Simulation summary

crystal & space group & case & theory & remark & result & experiment \\
\hline
B2 ZrIr & - & - & MS2 & - & net spin moment 0.00 μ_B/atom & - \\
T′-neodymium cuprate & - & - & SCAN & in its own antiferromagnetic order; 4f moments left out & net spin moment 0.00 μ_B/atom & - \\
B2 cesium iodide & - & after r2SCAN+rVV10 structural relaxation & G₀W₀@r2SCAN & - & calculated bandgap 6.36 eV & band gap 6.2 eV \\
perovskite KZnF3 & Pm-3m & - & optB86b-vdW & - & average volume per atom 13.5 A^3/atom & volume 13.29 Å³/atom (diffraction) \\